When rock-salt HfC (space group Fm-3m, no. 225) (+1% [110] uniaxial strain) is calculated with HSE06, the V/N is 12.6 Å^3/atom.
When Ag₂AuCu₅ (space group Cmmm, no. 65) is calculated with EAM (force field) (remark: doubtful: it relaxed to a cell whose proportions differ from the given one's by over 8%), the V/N is 14.1 Å^3/atom.
We ran PET-OMAD-S (machine-learned potential) on In2TeS (space group Pmn21) (+1.2% uniaxial strain along [001]) and found that its V/N is 27.4 Å^3/atom.
We ran PBEsol on Li₂PtSb (space group F-43m, no. 216) and found that its V/N is 15.5 Å^3/atom.
When η-AuSn₄ (space group Ccce, no. 68) is calculated with HSE06, the V/N is 25.4 Å^3/atom. In the lab, AuSn4 (Aea2) shows a volume of 24.84 Å³/atom (diffraction).
We ran TPSS on AgAlGeO₄ (space group I-4, no. 82) and found that its V/N is 14.6 Å^3/atom.
We ran HSE06 on Cu₃AsSe₃S (space group R3m, no. 160) (P = 2 GPa) and found that its V/N is 20.2 Å^3/atom.
We ran r2SCAN+rVV10 on Au₂SnS₂Se (space group Cmc2₁, no. 36) and found that its V/N is 25.6 Å^3/atom.
We ran r2SCAN+SOC on LaYV2O8 (space group I-4m2) (at 6 GPa) and found that its V/N is 13.6 Å^3/atom.
When ZnTe (space group P3m1, no. 156) is calculated with r2SCAN, the V/N is 28.6 Å^3/atom. Measurements on ZnTe (F-43m) find a volume of 28.22 Å³/atom (diffraction).
When PbZn₃S₃Te (space group P3m1, no. 156) is calculated with PBEsol, the V/N is 24.5 Å^3/atom.
When ZrRhP (space group F-43m, no. 216) is calculated with PBEsol+SOC, the V/N is 17.3 Å^3/atom.
When Sr₂TeI₂ (space group P-3m1, no. 164) is calculated with HSE06+D3, the V/N is 43.1 Å^3/atom.
We ran PBEsol on NiTi (space group P21/m) (+1% uniaxial strain along [100]) and found that its V/N is 13.3 Å^3/atom. Measurements on unstrained NiTi (P21/m) find a volume of 13.69 Å³/atom (diffraction).
We ran r2SCAN on Si₃C (space group P-3m1, no. 164) (+2% [11-20] uniaxial strain) and found that its V/N is 14.9 Å^3/atom.
When Be₂CuAlTe₄ (space group I-42m, no. 121) is calculated with PBEsol, the V/N is 24.4 Å^3/atom.
We ran PET-OMat-S (machine-learned potential) on LaHgSi (space group P6₃/mmc, no. 194) and found that its V/N is 25.0 Å^3/atom.
We ran HSE06 on AgPtCuAl (space group Pmmm, no. 47) and found that its V/N is 14.6 Å^3/atom.
We ran MACE-MPA-0 (machine-learned potential) on Ca₃BAsO₃ (space group P6₃/mmc, no. 194) and found that its V/N is 16.8 Å^3/atom.
When c-In₂O₃ (under biaxial strain of +1.5% in the (111) plane) is calculated with r2SCAN, the V/N is 13.3 Å^3/atom. As measured, unstrained In2O3 (Ia-3) has a volume of 12.94 Å³/atom (diffraction).
When GeAs₂Te₄ (space group R-3m, no. 166) (under biaxial strain of -1.2% in the (0001) plane) is calculated with rVV10, the V/N is 28.9 Å^3/atom.
We ran PBEsol on Ti₂PtAl₃ (space group R-3m, no. 166) and found that its V/N is 15.4 Å^3/atom.
We ran LDA on CaLuZn₄ (space group F-43m, no. 216) and found that its V/N is 17.2 Å^3/atom.
We ran MACE-MPA-0 (machine-learned potential) on V₂MoIr (space group P4/mmm, no. 123) and found that its V/N is 14.2 Å^3/atom.
When Li₂InAlSe₂S₂ (space group C2, no. 5) is calculated with PET-MAD-S 1.6 (machine-learned potential), the V/N is 22.7 Å^3/atom.
When VPt₃ (space group Pm-3m, no. 221) (-2% [111] uniaxial strain) is calculated with PBEsol, the V/N is 14.4 Å^3/atom. In experiments on unstrained VPt3 (Pm-3m), the volume is 14.59 Å³/atom (diffraction).
When ZrPtIn₅ (space group P4/mmm, no. 123) is calculated with r2SCAN, the V/N is 22.2 Å^3/atom.
When BaRuTe (space group P-6m2, no. 187) is calculated with PET-OMat-S (machine-learned potential), the V/N is 29.6 Å^3/atom.
When LaFeSb₂ (space group P4/nmm, no. 129) is calculated with PBEsol (remark: not the ground state; doubtful), the V/N is 23.3 Å^3/atom.
When Mo₆RhAl (space group Pm-3, no. 200) is calculated with vdW-DF-cx, the V/N is 15.1 Å^3/atom.
We ran LDA on TiSiO₄ (space group I-4m2, no. 119) and found that its V/N is 9.9 Å^3/atom.
We ran r2SCAN on Mg3ZnO4 (space group Cmmm) (+3.6% biaxial strain in the (001) plane) and found that its V/N is 9.9 Å^3/atom.